DFT results

WC gives SrCaS$_{2}$O$_{8}$ (R$\bar{3}$) (+1.6% [0001] uniaxial strain, lateral dimensions fixed) a m$_{e}$* of 0.50 m₀.
r2SCAN+rVV10 gives FeSn2 (I4/mcm) a density of states within about 0.2 eV of the Fermi energy of 0.436 states/eV per atom, a spin polarisation near the Fermi level of 1.77 % and a maximum spin magnetic moment on a single atom of 2.335 μB. Measurements on it find an ordered moment of 1.64 μB (C16 (CuAl2 type), for Fe, 5 K).
GGA-PBEsol predicts that Nb$_{2}$Co$_{2}$GeSi (Pmc2$_{1}$) (at 16 GPa) has a V/N of 12.6 Å³ per atom.
OFR2 predicts that Mn$_{3}$In$_{2}$Si (Cmmm) has a density of states within about 0.2 eV of the Fermi energy of 0.475 states/eV per atom and a spin polarisation near the Fermi level of -38.33 %.
LDA predicts that BaPbCoGe2 (I4mm) (on the lattice of BaPbRhGe2) has a density of states within about 0.2 eV of the Fermi energy of 0.579 states/eV per atom.
PET-OMat-S (machine-learned potential) predicts that CdBe$_{4}$SSe$_{4}$ (R3m) has a V/N of 18.9 Å³ per atom.
PET-MAD-S 1.6 (machine-learned potential) predicts that Ga$_{2}$PSb (P3m1) has a G$_{VRH}$ of 36.33 GPa, an aggregate Young's modulus Y (VRH) of 90.82 GPa, a c$_{11}$ of 109.3 GPa, a c$_{12}$ of 38.31 GPa, a c$_{13}$ of 27.63 GPa and a c$_{33}$ of 140.2 GPa.
GGA-PBEsol predicts that Pb$_{2}$AlTaO$_{6}$ (Fm$\bar{3}$m) has a V/N of 12.0 Å³ per atom.
LDA gives SnGe$_{3}$S$_{4}$ (Pmmm) a calculated energy gap of 0.00 eV. Measurements on Ge0.75Sn0.25S (Pnma) find a band gap of 1.4 eV (nanostructure, diffuse reflectance).
SevenNet-l3i5 (machine-learned potential) gives Ge$_{2}$Sb$_{2}$Se$_{5}$ (Cm) (+1.5% axial strain in the [100] direction) a V/N of 27.4 Å³ per atom.
r²SCAN predicts that Sr$_{4}$In$_{3}$Al (Pmm2) ([100]–[001] shear strain: +3.6%) has a density of states within about 0.2 eV of the Fermi energy of 0.521 states/eV per atom, a strain energy per atom of 1.691 meV atom⁻¹ and a shear stress τ of 0.448 GPa.
r²SCAN gives SnPtS4 (P-4m2) a m$_{h}$* (harmonic average over directions) of 0.983 m₀.